First-principles data

crystal; space group; expt.; functional; remark; result
rhombohedral cesium yttrium selenide CsYSe2; R-3m; -; GGA-PBEsol; -; calculated E_g (direct) 2.375 eV
tetragonal hafnium zirconium lead oxide Hf2ZrPbO8; I-4; -; r²SCAN; doubtful: two programs disagree under PBEsol; harmonic average of the effective mass of holes over crystal directions 3.498 m₀
monoclinic titanium disulfide; P21/c; TiS2 (C2/m): volume 39.12 Å³/atom (diffraction); r²SCAN; -; cell volume per atom 17.9 A^3/atom
tetragonal lutetium iridium silicide LuIrSi3; I4mm; -; vdW-DF-cx; -; cell volume per atom 16.7 A^3/atom